DFT results

When Ge2Si in P3m1, trigonal is calculated with r2SCAN meta-GGA, the cell volume per atom is 22 Å³/atom.

We ran SevenNet-0 (machine-learned potential) on SnO2 in C2/c and found that its cell volume per atom is 17 Å³/atom. Experiment gives SnO2 (P42/mnm) a volume of 11.92 Å³/atom (diffraction).

We ran MACE-MPA-0 (machine-learned potential) on Mn2PCl in Cm (remark: doubtful: it relaxed to a cell whose proportions differ from the given one's by over 8%) and found that its cell volume per atom is 18 Å³/atom.

We ran vdW-DF-C09 on NbWS4 in P-6m2, hexagonal ((0001) biaxial strain, ε = +0.8%) and found that its cell volume per atom is 18 Å³/atom.

We ran MACE-MPA-0 (machine-learned potential) on InY2AlN4 in P3m1, trigonal (P3m1 atomic arrangement with 20% mixed pairs) and found that its cell volume per atom is 16 Å³/atom.

We ran GGA-PBEsol on CsNbF6 in R-3, rhombohedral and found that its cell volume per atom is 19 Å³/atom. In the lab, CsNbF6 (R-3) shows a volume of 18.22 Å³/atom (diffraction).

When CdAl2SnO6 in P-3m1, trigonal ((0001) biaxial strain, ε = +0.75%) is calculated with DFT-LDA, the cell volume per atom is 11 Å³/atom.

We ran GGA-PBEsol on HfSn2SiO8 in Cmmm (-1.5% biaxial strain in the (001) plane) and found that its cell volume per atom is 11 Å³/atom.

We ran DFT-LDA on gamma-GaSe in R3m, rhombohedral ((0001) biaxial strain, ε = +1.5%) and found that its cell volume per atom is 24 Å³/atom. As measured, unstrained GaSe (P63/mmc) has a volume of 24.13 Å³/atom (diffraction).

We ran MACE-MPA-0 (machine-learned potential) on hcp Zn in P63/mmc and found that its cell volume per atom is 15 Å³/atom. Experimentally, it has a volume of 15.21 Å³/atom (diffraction).

When In2GaAlP4 in R3m, rhombohedral (at p = 3 GPa) is calculated with r2SCAN+D3(BJ), the cell volume per atom is 22 Å³/atom.

When TaMo3 in P4/mmm, tetragonal is calculated with GGA-PBEsol, the cell volume per atom is 16 Å³/atom.

We ran rigid-ion Morse (force field) on Mg2TiGeO6 in R3, rhombohedral and found that its cell volume per atom is 10 Å³/atom.

We ran SevenNet-l3i5 (machine-learned potential) on La3FeAl2O9 in P4/mmm and found that its cell volume per atom is 11 Å³/atom.

When Cu2O in Pn-3m, cubic (+3% [111] uniaxial strain) is calculated with PET-MAD-S 1.6 (machine-learned potential), the cell volume per atom is 13 Å³/atom. In experiments on unstrained Cu2O (Pn-3m), the volume is 12.97 Å³/atom (diffraction).

We ran PET-OMAD-S+D3(BJ) (machine-learned potential) on ZrTi3O8 in Cm and found that its cell volume per atom is 12 Å³/atom.

When TiCrN2 in R-3m, rhombohedral (at p = 6 GPa) is calculated with r2SCAN+rVV10 (remark: doubtful), the cell volume per atom is 9 Å³/atom.

We ran GGA-PBE on WTiO4 in Cmmm (-1.5% biaxial strain in the (001) plane) and found that its cell volume per atom is 11 Å³/atom.

When BiSbTe3 in Cm, monoclinic is calculated with DFT-LDA, the cell volume per atom is 32 Å³/atom.

When ScAl2As3 in P-6m2, hexagonal is calculated with MACE-MPA-0 (machine-learned potential), the cell volume per atom is 19 Å³/atom.

When Mo3ReS4Se4 in P3m1, trigonal is calculated with PBE+D3(BJ), the cell volume per atom is 18 Å³/atom.

We ran GGA-PBEsol on Rb2PdF6 in Fm-3m (-1% biaxial strain in the (001) plane) and found that its cell volume per atom is 17 Å³/atom. When unstrained Rb2PdF6 (Fm-3m) is measured, the volume is 17.48 Å³/atom (diffraction).

When SrPbZr2O6 in Pmm2 is calculated with GGA-PBE, the cell volume per atom is 15 Å³/atom.

We ran LAK on HfTi5N6 in C2/m, monoclinic and found that its cell volume per atom is 10 Å³/atom.

When InAlSb2 in R3m (at 8 GPa) is calculated with GGA-PBE, the cell volume per atom is 29 Å³/atom.

We ran GGA-PBE on InP ((110) biaxial strain, ε = -1.2%) and found that its cell volume per atom is 26 Å³/atom. Experimentally, unstrained InP (F-43m) has a volume of 25.03 Å³/atom (diffraction).

When Ge5Si9 in R3m, rhombohedral (+1.5% [0001] uniaxial strain) is calculated with Tersoff (force field), the cell volume per atom is 21 Å³/atom.

We ran GGA-PBE on Ga2AlAs2Sb in Cm and found that its cell volume per atom is 26 Å³/atom.

When CrSi2 in P6422, hexagonal (-2.4% [0001] uniaxial strain) is calculated with PET-MAD-S 1.6 (machine-learned potential), the cell volume per atom is 12 Å³/atom. When unstrained CrSi2 (P6422) is measured, the volume is 12.02 Å³/atom (diffraction).

We ran GGA-PBEsol on pyrite IrO2 ((111) biaxial strain, ε = +2%) and found that its cell volume per atom is 10 Å³/atom. In experiments on unstrained IrO2 (P42/mnm), the volume is 10.68 Å³/atom (diffraction).

We ran MACE-MPA-0 (machine-learned potential) on cubic Laves phase SrIr2 and found that its cell volume per atom is 19 Å³/atom.

When Nb3Cr2Ga11Al2 in Cmmm, orthorhombic is calculated with GGA-PBE, the cell volume per atom is 16 Å³/atom.